{"compound": "NbSiC₂", "space_group": "No. 160", "system": "(112̄0) facet, d_slab = 6.4 Å", "method": "r2SCAN+rVV10", "remark": "doubtful: it includes the strain energy of another functional's geometry", "surface energy [J/m2]": 2.02}
{"compound": "CsHF₂", "space_group": "No. 140", "method": "LDA", "mean electronic relative permittivity": 2.276, "long-wavelength refractive index (mean over directions)": 1.509, "birefringence (extraordinary less ordinary index)": 0.005}
{"compound": "BN", "space_group": "No. 216", "system": "(110) facet, d_slab = 3.8 Å", "method": "RPBE", "ionization energy [eV]": 6.10}
{"compound": "hexagonal BaI₂", "system": "Te substitutional on I (TeI) (11-fold site), 5.56% Te doping", "method": "PBEsol", "lattice constant a [Å]": 9.099, "lattice constant c [Å]": 5.042, "mean distance from the doped site to its 11 nearest neighbours [Å]": 3.898, "change in volume per atom [%]": -0.188}
{"compound": "CuO", "space_group": "No. 131", "method": "PBE", "lattice constant a [Å]": 2.948, "lattice constant c [Å]": 5.160, "density [g/cm³]": 5.890, "mean distance to the nearest neighbour [Å]": 1.959, "shortest distance between two atoms [Å]": 1.959, "expt.": "CuO (monoclinic, C2/c): density = 6.4 g/cm³ (298 K)"}
{"compound": "Hg₂As₃I", "space_group": "No. 15", "method": "PET-OMat-S (machine-learned potential)", "bulk modulus [GPa]": 30}
{"compound": "MnP-type NiSi", "space_group": "Pnma", "system": "Sn substituting for Si, 1 in 16", "method": "r2SCAN+rVV10", "density of states within about 0.4 eV of the Fermi level [states/eV per atom]": 0.263}
{"compound": "Ag₂Cr₃Se₄S₂Te", "space_group": "No. 143", "method": "rev-vdW-DF2", "remark": "doubtful: it includes the strain energy of another functional's geometry", "formation energy [eV/atom]": -0.35}
{"compound": "WSTe", "space_group": "No. 164", "method": "PET-OMat-S (machine-learned potential)", "remark": "doubtful: it includes the strain energy of another functional's geometry", "formation energy [eV/atom]": -0.38}
{"compound": "TiMoSi₂", "space_group": "No. 11", "method": "PET-OMat-S (machine-learned potential)", "remark": "doubtful: it relaxed to a cell whose proportions differ from the given one's by over 8%; without LO-TO splitting", "highest zone-center phonon frequency [cm-1]": 434}
{"compound": "ordered Al₀.₅In₀.₂₅Ga₀.₂₅Te", "space_group": "No. 23", "method": "HSE03", "remark": "doubtful: it includes the strain energy of another functional's geometry", "energy of mixing from In3GaTe4 and Al3GaTe4 in the I-42m structure [meV/atom]": -47.32}
{"compound": "In₂BAs₃", "space_group": "No. 44", "system": "(100) facet, d_slab = 9.8 Å", "method": "r²SCAN", "surface energy [J/m2]": 0.41}
{"compound": "Li₄Ag₂PbBi", "space_group": "No. 160", "system": "(112̄0) facet, d_slab = 11.8 Å", "method": "PBEsol", "mean distance to the nearest neighbour [Å]": 2.757, "distance between the film's outermost nuclei [Å]": 10.07, "shortest distance between two atoms [Å]": 2.660}
{"compound": "ordered InTe₀.₅Se₀.₂₅S₀.₂₅", "system": "2D sheet", "method": "PBEsol", "electron affinity [eV]": 4.48}
{"compound": "Ga₅AlP₆", "space_group": "No. 8", "method": "PBEsol", "computed widest gap near the Fermi level [eV]": 1.472, "computed gap between filled and empty levels [eV]": 1.472}
{"compound": "HfTiN", "space_group": "No. 65", "method": "AM05", "computed band gap [eV]": 0.00}
{"compound": "rhombohedral MoS₂", "system": "2D sheet, number of layers: 1", "method": "LDA", "remark": "doubtful", "hole mass (harmonic mean over directions) [m_e]": 2.956}
{"compound": "PtSTe", "space_group": "No. 156", "system": "(112̄0) facet, d_slab = 5.8 Å", "method": "PBEsol", "remark": "doubtful", "density of states within about 0.2 eV of the Fermi level [states/eV per atom]": 0.287}
{"compound": "CoAl", "space_group": "No. 166", "system": "(101̄0) facet, d_slab = 6.3 Å", "method": "LDA", "remark": "doubtful", "work function [eV]": 4.52}
{"compound": "Hf₂ZrC₃", "space_group": "No. 71", "system": "(001) facet, d_slab = 4.9 Å", "method": "PBEsol", "surface energy [J/m2]": 3.98}
{"compound": "Ba₂Ca₂TiRuO₈", "space_group": "No. 38", "method": "PBE", "net magnetic moment [μB/atom]": 0.14}
{"compound": "ordered SiAs₀.₅P₀.₅", "system": "neutral antisite P on the As sublattice (PAs) (site 2 of 3) in a sheet, 36 atoms per supercell", "method": "LDA", "remark": "doubtful", "electron affinity [eV]": 4.17}
{"compound": "NaFeAs", "space_group": "P4/nmm", "system": "(100) surface, 3.9 Å film", "method": "WC", "remark": "doubtful", "density of states within about 0.2 eV of the Fermi level [states/eV per atom]": 1.329}
{"compound": "ordered Sn₀.₅Ge₀.₅", "space_group": "No. 216", "method": "PBEsol", "density of states within about 0.4 eV of the Fermi level [states/eV per atom]": 0.068, "energy of mixing from Ge and Sn in the Fd-3m structure [meV/atom]": 25.41}
{"compound": "AgCuAl₂", "space_group": "No. 187", "system": "(112̄0) facet, d_slab = 8.5 Å", "method": "PBE", "work function [eV]": 4.13}
{"compound": "CuPt-ordered AlGaAs2", "space_group": "R3m", "system": "(11-20) surface, 10.2 Å film", "method": "WC", "ionization energy [eV]": 5.09}
{"compound": "CsSnICl2", "space_group": "P4/mmm", "method": "optB88-vdW", "formation energy [eV/atom]": -1.52}
{"compound": "cubic PdSe₂", "system": "neutral Pd vacancy defect (VPd), 24-atom simulation cell, Pd-rich chemical potentials", "method": "revPBE", "remark": "doubtful: it includes the strain energy of another functional's geometry", "formation energy [eV]": 0.57}
{"compound": "CsGaS₂-mC16", "system": "neutral Ga vacancy defect (VGa), 32-atom supercell, elemental reference states", "method": "PBE", "formation energy [eV]": 4.02}
{"compound": "BiSbSe₃", "space_group": "No. 160", "system": "2D sheet, number of layers: 1", "method": "PET-MAD-S 1.6+D3(BJ) (machine-learned potential)", "cleavage energy [J/m2]": 0.36}
{"compound": "Co2B", "space_group": "I4/mcm", "method": "PBEsol", "volume [Å³/atom]": 8.4, "expt.": "volume = 8.85 Å³/atom (diffraction)"}
{"compound": "wurtzite BP", "space_group": "P63mc", "method": "HSEsol", "computed band gap [eV]": 1.71, "expt.": "BP (F-43m): band gap = 2.2 eV (powder, optical spectroscopy)"}